DFT results

formula  symmetry  theory  magnetic moment per atom [Bohr magnetons per atom]  expt.
LiCoPO₄  No. 122  r2SCAN+U  0.00  LiCoPO4 (olivine, orthorhombic, Pnma): saturation moment per atom = 0.5143 μB (along b, pulsed-field magnetization)
MnFe₂S₄  No. 82  DFT (r2SCAN)  0.71  -
LiBiSe₂  No. 164  HSEsol  0.00  -
cubic perovskite SrTaO₃  -  hybrid DFT (HSE06)  0.00  -